Simulation summary

We ran DFT (r2SCAN) on alpha-BeH2 and found that its E_coh is 2.91 eV/atom.

We ran hybrid DFT (HSE06) on olivine Co2SiO4 and found that its C33 is 302 GPa, its C44 is 66.5 GPa and its C66 is 51.3 GPa.

We ran DFT (r2SCAN) on chalcopyrite-type ZnGeP2 and found that its bulk modulus is 84 GPa. When it is measured, the bulk modulus is 79 GPa (energy-dispersive x-ray diffraction in a diamond anvil cell).

We ran PBE0 on rock-salt TmTe in Fm-3m (4f electrons in the valence) and found that its volume is 33.0 Å³/atom. In the lab, it shows a volume of 31.82 Å³/atom (diffraction).

When jalpaite (Ag3CuS2) is calculated with vdW-DF2, the a is 9.834 angstrom and the c is 11.459 angstrom. Measurements on it find a = 8.671, c = 11.757 Å (diffraction).

We ran HSE06+D3 on orpiment (As2S3) and found that its volume is 21.8 Å³/atom. Measurements on As2S3 (P21/c) find a volume of 23.14 Å³/atom (diffraction).

When A15 Nb3Al is calculated with vdW-DF3-opt2, the volume is 17.2 Å³/atom.

When high-temperature Ru2Ge3 (at the r²SCAN equilibrium geometry) is calculated with CAM-B3LYP, the calculated minimum direct energy gap is 3.06 eV. In the lab, it shows a band gap of 0.34 eV (tetragonal (high-temperature), high-temperature phase, from resistivity, resistivity vs temperature).